Computed values

PBE0@PBE run on Rb2NaAlF6 (Fm-3m), in the K2NaAlF6 lattice finished: calculated min. direct gap = 10.82 eV
PBE run on Ru2GeSi (P21) (remark: doubtful: the gap is so narrow that the bands may be crossed or inverted) finished: calculated min. direct gap = 0.281 eV [experiment: RuSi0.5Ge0.5 (alloy, P213): band gap = 0.2 eV (electrical transport)]
LDA run on rhombohedral LaAlO3 (R-3c), -1% biaxial strain in the (0001) plane finished: calculated min. direct gap = 3.932 eV [experiment: unstrained LaAlO3 (R-3c): band gap = 5.6 eV (single crystal, optical measurement)]
GFN1-xTB (tight binding) run on bromargyrite (AgBr), under 6 GPa pressure finished: calculated min. direct gap = 3.297 eV [experiment: AgBr (phase not stated) at ambient pressure: smallest direct gap = 4.44 eV (4.2 K, exciton peak plus binding energy, optical absorption)]
LDA run on WMoTe4 (P-6m2), under biaxial strain of -0.8% in the (0001) plane finished: calculated min. direct gap = 0.977 eV
rSCAN run on HfSiO4 (Cmmm) finished: calculated min. direct gap = 2.421 eV
HSE06 run on WS2, two-dimensional crystal, under an in-plane biaxial strain of -1% finished: calculated min. direct gap = 2.584 eV
HSE06@PBE run on Cd2ZnSeTe2 (Imm2), under biaxial strain of +1% in the (100) plane finished: calculated min. direct gap = 1.173 eV
PBE0@PBE run on CdZn3S2Te2 (Cmm2) finished: calculated min. direct gap = 2.212 eV
vdW-DF run on RbCdF3 (Pm-3m), in the RbZnF3 lattice finished: calculated min. direct gap = 5.789 eV
B3LYP run on CdIn2S4 (Fd-3m) finished: calculated min. direct gap = 2.716 eV [experiment: smallest direct gap = 2.5 eV (300 K, reflectivity)]
mBJ run on KNaZn2F6 (Fm-3m), at 3 GPa finished: calculated min. direct gap = 6.784 eV
PBE0@PBE run on Sb2S3 (C2/m) finished: calculated min. direct gap = 2.097 eV [experiment: Sb2S3 (Pnma): smallest direct gap = 1.72 eV (single crystal, optical absorption)]
GLLB-SC run on Pb2HfGeN4 (Cm) finished: calculated min. direct gap = 3.782 eV
HSE06 run on Sc2AlGaO6 (R3), under biaxial strain of +1.2% in the (0001) plane finished: calculated min. direct gap = 6.296 eV
HSE06@PBE run on M'-YTaO4 (P2/c), under biaxial strain of -3% in the (100) plane finished: calculated min. direct gap = 6.322 eV [experiment: unstrained YTaO4 (C2/c): band gap = 5.0 eV (transmittance)]
LDA run on Ge4S2SeTe (Pm), ε_biax = +2% in the (001) plane, all other strains zero finished: calculated min. direct gap = 0.803 eV
PW91+U run on zinc-blende ZnS (F-43m) finished: calculated min. direct gap = 2.618 eV [experiment: band gap = 3.6 eV (sphalerite)]
r2SCAN run on Al8As7Sb (Pm) finished: calculated min. direct gap = 1.641 eV
PBE0 run on WMoSTe3 (P3m1), shear strain of +3.6% between the [11-20] and [0001] directions finished: calculated min. direct gap = 1.774 eV
PBE0@PBE run on ZnIn2SiO6 (I4/m) finished: calculated min. direct gap = 2.959 eV
HSE06 run on Ba3Hf2TiO9 (P4/mmm) finished: calculated min. direct gap = 3.357 eV
PBEsol run on Cd2Sb2O7 (Fd-3m) finished: calculated min. direct gap = 0.490 eV
PBEsol run on CaI2 (Pnnm), +1.6% [010] uniaxial strain finished: calculated min. direct gap = 3.294 eV